Calculations on antifluorite Na2Se with DFT (PBEsol) yield a volume of 26 Å³/atom. In the lab, it shows a volume of 26.31 Å³/atom (diffraction).